Simulation summary

| Compound | Symmetry | System | Theory | Remark | Result | measured |
|---|---|---|---|---|---|---|
| GaAg3Y4 | R-3m | neutral Ag on the Y site (next to 5 Ag and 3 Ga), vs. pure elements, 32 atoms/cell | hybrid DFT (HSE06) | doubtful: it includes the strain energy of another functional's geometry | defect formation enthalpy ΔH_f 1.15 eV | - |
| CuPt5 | P4/mmm | neutral Cu vacancy, 24-atom host supercell | DFT (r2SCAN) | - | near-Fermi-level density of states (DOS, window half-width ≈ 0.4 eV) 1.342 states/eV per atom | - |
| Sn6Co4Y | I-42m | - | DFT (r2SCAN) | - | lowest q = 0 optical phonon frequency ν_opt (minus sign if imaginary) 61.20 cm-1 | - |
| HfNbMn2 | P4/mmm | (110) surface, 4.3 Å film | PBEsol+SOC | - | calculated band gap E_g 0.00 eV | - |
| BiSc2Se | C2/m | - | DFT (PBEsol) | - | Debye temperature from elastic wave velocities 292.4 K | - |
| ZnCuRhLa | R3m | (11-20) surface, d_slab = 8.5 Å | DFT (PBEsol) | - | near-Fermi-level density of states (DOS, window half-width ≈ 0.2 eV) 0.587 states/eV per atom | - |
| CuRh6Mg5 | Immm | (001) surface, d_slab = 13.0 Å | r2SCAN+SOC | - | near-Fermi-level density of states (DOS, window half-width ≈ 0.2 eV) 0.987 states/eV per atom | - |
| ordered Mg0.25Zn0.75Se0.25Te0.75 | Cm | neutral Mg self-interstitial, 32-atom host supercell | DFT (r2SCAN) | - | maximum host-atom displacement 2.827 Å | - |
| titanium monosulfide (TiS) | P-6m2 | substitutional Au on the Ti site, on 1 of 18 sublattice sites | hybrid DFT (HSE06) | - | near-Fermi-level density of states (DOS, window half-width ≈ 0.4 eV) 0.222 states/eV per atom | - |
| Ca2PtAu | Amm2 | neutral Ca vacancy (next to 3 Au and 4 Pt), 24-atom cell, from the pure elements | DFT (PBEsol) | - | defect formation enthalpy ΔH_f 3.17 eV | - |
| MgZn5S5Se | P3m1 | - | r2SCAN+rVV10 | - | calculated widest gap in the density of states around E_F 2.192 eV; calculated E_LUMO − E_HOMO 2.192 eV | - |
| BiPd2Ca2 | C2/c | - | hybrid DFT (HSE06) | - | calculated band gap E_g 0.00 eV | - |
| NbW4Mo | P3m1 | (11-20) surface, 4.5 Å film | hybrid DFT (HSE06) | - | work function φ 4.61 eV | - |
| RhHf2 | Fd-3m | substitutional Ti on the Hf site (6-fold site), on 1 of 16 sublattice sites | r2SCAN+SOC | - | near-Fermi-level density of states (DOS, window half-width ≈ 0.4 eV) 0.843 states/eV per atom | - |
| NiCoFe14 | Cmmm | neutral Co on the Fe site (site 1 of 6), 32-atom host supercell | DFT (r2SCAN) | - | average displacement of first-nearest-neighbor atoms away from the defect site -0.021 Å; maximum host-atom displacement 0.022 Å | - |
| Ir3Ta | R-3m | (0001) surface, d_slab = 4.5 Å | rev-vdW-DF2 | - | near-Fermi-level density of states (DOS, window half-width ≈ 0.2 eV) 1.251 states/eV per atom | - |
| WTi3 | Cmcm | (001) surface, d_slab = 4.4 Å | TM | doubtful: it includes the strain energy of another functional's geometry | surface energy 2.36 J/m2 | - |
| Zn5RhY6 | Cmmm | (010) surface, d_slab = 14.8 Å | HISS | - | near-Fermi-level density of states (DOS, window half-width ≈ 0.2 eV) 0.538 states/eV per atom | - |
| PdY5Te4 | I4/m | (110) surface, d_slab = 13.4 Å | TASK | - | near-Fermi-level density of states (DOS, window half-width ≈ 0.2 eV) 0.580 states/eV per atom | - |
| Mo2PbCaO8 | I-4 | - | mBEEF | - | calculated band gap E_g 3.30 eV | - |
| SnSrS2F | P4/nmm | (100) surface, d_slab = 5.8 Å | PET-MAD-S 1.6 (machine-learned potential) | - | surface energy 0.62 J/m2 | - |
| TaHfSi | I4/mmm | (001) surface, d_slab = 14.5 Å | hybrid DFT (HSE06) | - | near-Fermi-level density of states (DOS, window half-width ≈ 0.2 eV) 0.361 states/eV per atom | - |
| Hf2Pt2S3Se5 | - | As substituting for S (site 1 of 3) in a sheet, 1 in 9 | HSEsol | - | ionization potential 6.13 eV | - |
| L12 TiAl3 | Pm-3m | (111) surface, 4.6 Å film | DFT (r2SCAN) | - | surface energy 1.38 J/m2 | - |
| Ga2Pd3Ba | P6/mmm | substitutional Cd on the Ga site, on 1 of 12 sublattice sites | hybrid DFT (HSE06) | - | substitutional energy 0.73 eV | - |
| ordered Cd0.25Zn0.75Se0.75Te0.25 | R3m | substitutional Ag on the Cd site, on 1 of 4 sublattice sites | DFT (PBEsol) | - | substitutional energy 1.41 eV | - |
| Ir2TaYSb2 | Pmn21 | (100) surface, d_slab = 11.2 Å | DFT (r2SCAN) | - | CBM depth below vacuum 3.95 eV | - |
| Al2SiO5 | Cmcm | - | hybrid DFT (HSE06) | - | calculated band gap E_g 7.66 eV | Al2SiO5 (Pnma): band gap = 9.1 eV (single crystal, XPS valence edge plus core-level electron energy loss onset) |
| GaRh2Ir4Mo | P4/mmm | - | PET-MAD-S 1.6 (machine-learned potential) | - | c44 194.8 GPa; Γ-point frequency of the computational cell's topmost phonon branch 212.7 cm-1; enthalpy of mixing ΔH_mix from the P4/mmm end members MoRh6Ga and MoIr6Ga -17.00 meV per atom; VRH Poisson's ratio 0.268; polycrystalline P-wave velocity 5.302 km s⁻¹; aggregate shear-wave velocity V_S 2.986 km s⁻¹ | - |
| BiRhBr6 | C2 | sheet, 1 layer | r2SCAN+D3(BJ) | - | cleavage energy E_cl 0.19 J/m2 | - |
| AuTlSe | C2/m | substitutional Sb on the Se site, on 1 of 12 sublattice sites | DFT (r2SCAN) | - | unit-cell parameter a 10.70 Å; cell parameter along the b axis 6.784 Å; lattice parameter c 5.592 Å; average bond length at the dopant site (2 nearest neighbors) 2.603 Å; lattice volume change on a per-atom basis 0.382 % | - |
| Ni2YbAsP | Fmm2 | - | GAM | - | volume 14.5 A^3/atom | - |